Calculated properties

When β′-AgMg is calculated with r2SCAN+D3(BJ), the atomic volume is 18 Å³ per atom. Experimentally, it has a volume of 17.64 Å³/atom (diffraction).
We ran PET-OMat-S (machine-learned potential) on B1 ZnO ((001) biaxial strain, ε = +1.6%) and found that its atomic volume is 10 Å³ per atom. Measurements on unstrained ZnO (P63mc) find a volume of 11.90 Å³/atom (293 K, diffraction).
When hexagonal TiSb (space group #194) (hexagonal wurtzite as starting point) is calculated with GGA-PBE, the atomic volume is 27 Å³ per atom. Experiment gives TiSb (P63/mmc) a volume of 22.91 Å³/atom (diffraction).
When trigonal Co₆Ir (space group #164) is calculated with GGA-PBEsol, the atomic volume is 11 Å³ per atom.
We ran GGA-PBE on rhombohedral ordered MgSn₀.₅Ge₀.₅O₃ (space group #146) ((11-20) biaxial strain, ε = +2%) and found that its atomic volume is 11 Å³ per atom.
When Zr (space group Fm-3m) is calculated with GGA-PBEsol, the atomic volume is 22 Å³ per atom. Measurements on Zr (Im-3m) find a volume of 23.72 Å³/atom (diffraction).
When cubic La₂CuTiSe₆ (space group #225) is calculated with MACE-MPA-0 (machine-learned potential), the atomic volume is 24 Å³ per atom.
When CsCl-type CaTl is calculated with r²SCAN, the atomic volume is 29 Å³ per atom. In the lab, it shows a volume of 28.47 Å³/atom (diffraction).
When HfSe2 (space group P42/nmc) is calculated with SevenNet-l3i5 (machine-learned potential), the atomic volume is 24 Å³ per atom.
We ran GGA-PBE on cubic Ti₃AlB (space group #221) (under uniaxial strain of -3.6% in the [110] direction) and found that its atomic volume is 15 Å³ per atom.
We ran GGA-PBE on hexagonal Ti₄ZnGeC₂ (space group #187) ((10-10) biaxial strain, ε = -1%) and found that its atomic volume is 13 Å³ per atom.
When rutile GeO₂ (space group #136) is calculated with LDA, the atomic volume is 9 Å³ per atom. Experiment gives GeO2 (P42/mnm) a volume of 9.21 Å³/atom (diffraction).